First-principles data

| Compound | Symmetry | Case | Method | Remark | Result | expt. |
|---|---|---|---|---|---|---|
| TaI3Br | C2/m | - | LDA | - | incompressibility 24 GPa | - |
| ordered In0.75Ga0.25P0.75Sb0.25 | Cm | - | PET-OMAD-S (machine-learned potential) | - | enthalpy of formation -0.15 eV/atom | - |
| MnZnF4 | P-1 | - | r2SCAN50 | not the ground state | average volume per atom 11.8 Å³ per atom | - |
| Fe2Co3 | P3m1 | - | CHGNet 0.3.0 (machine-learned potential) | - | average volume per atom 10.9 Å³ per atom | - |
| Ru7Pt | Fmm2 | +1% uniaxial strain along [010] | PBEsol | - | D(E) averaged from about 0.2 eV below to about 0.2 eV above EF 0.869 states/eV per atom; energy difference ΔE with respect to the unstrained lattice 2.520 meV atom⁻¹; uniaxial stress (+ tensile, − compressive) 5.933 GPa | - |
| In2Zn2O5 | P-3m1 | with the lattice vectors of Sc2Zn2O5 | TASK | - | calculated min. direct gap 2.415 eV | - |
| delafossite LaCuO2 | - | biaxially strained by +0.8% in the (10-10) plane | r2SCAN+D4 | - | conduction-band effective mass 0.76 m0 | - |
| Ag2CdSiS2Se2 | C2 | biaxially strained by +1.6% in the (001) plane | r2SCAN | - | strong optical absorption onset E_onset at 10 μm⁻¹ 2.777 eV; 589 nm reflectivity 22.77 %; RI at 589 nm 2.813; 589 nm extinction coefficient 0.175; RI at 193 nm 2.222; 193 nm extinction coefficient 1.523 | - |
| Y4LaSb5 | I4/m | - | PBEsol | - | D(E) averaged from about 0.2 eV below to about 0.2 eV above EF 0.158 states/eV per atom | - |
| In4NPSb2 | P3m1 | with the lattice vectors of In4NPAs2 | PBEsol | - | average nearest-neighbor distance 2.425 Å; average Sb-site bond length (4 nearest neighbors) 2.658 Å | - |
| ordered Ba0.5Sr0.5CaZnN2 | Amm2 | - | PBEsol | - | enthalpy of formation -0.61 eV/atom | - |
| S | R-3m | - | PBEsol+D3 | - | calculated Eg 0.00 eV | S (orthorhombic, Fddd): band gap 2.6 eV |
| Pd4CuIn5 | P3m1 | biaxially strained by +1% in the (0001) plane | PBEsol | - | average volume per atom 18.3 Å³ per atom | - |
| NaCl-type ErP | - | biaxially strained by +3.6% in the (110) plane | PBEsol | not the ground state | D(E) averaged from about 0.2 eV below to about 0.2 eV above EF 3.004 states/eV per atom; avg. Fermi velocity vF 0.816 10⁵ m/s; degree of spin polarisation around EF -90.29 %; largest on-site spin moment 2.672 Bohr magnetons; energy difference ΔE with respect to the unstrained lattice -10.01 meV atom⁻¹; average of the two in-plane principal stresses (tension taken as positive) 4.794 GPa | unstrained ErP (Fm-3m): ordered moment 5.7 μB (powder, for Er, neutron diffraction) |
| L21 TiCo2Sn | - | - | WC | - | net magnetic moment μ 0.50 Bohr magnetons per atom | saturation moment per atom 0.482 μB (L2_1) |
| BaZrP2 | P4/nmm | - | PET-OMat-S (machine-learned potential) | - | average volume per atom 29.0 Å³ per atom | - |
| C8H10P2 | P21/c | under an applied pressure of 1 GPa | r2SCAN+D3(BJ) | doubtful | conduction-band effective mass 1.62 m0 | - |
| Ru5Ni3 | Cmmm | - | LDA | - | D(E) averaged from about 0.2 eV below to about 0.2 eV above EF 1.300 states/eV per atom | - |
| Mo2W2S5Te3 | P3m1 | - | mBEEF | doubtful: the gap is so narrow that the bands may be crossed or inverted | calculated Eg 0.03 eV | - |
| C4H12F4O2Se2Sn2 | P-1 | at 0.5 GPa | DD-r2SCANH | - | calculated min. direct gap 6.526 eV | - |
| ordered Sn0.5Ge0.125Si0.375 | Cm | biaxially strained by +1.6% in the (001) plane | LDA | - | D(E) averaged from about 0.2 eV below to about 0.2 eV above EF 0.074 states/eV per atom | - |
| LaRuAuGa2 | P4/nmm | - | PBEsol | - | average volume per atom 19.5 Å³ per atom | - |
| Sr4MgZnSb4 | Cm | +1.5% biaxial strain in the (001) plane | r2SCAN | - | conduction-band effective mass 0.31 m0 | - |
| BaPbNCl | Pmm2 | under an applied pressure of 4.5 GPa | MACE-MPA-0 (machine-learned potential) | - | average volume per atom 25.6 Å³ per atom | - |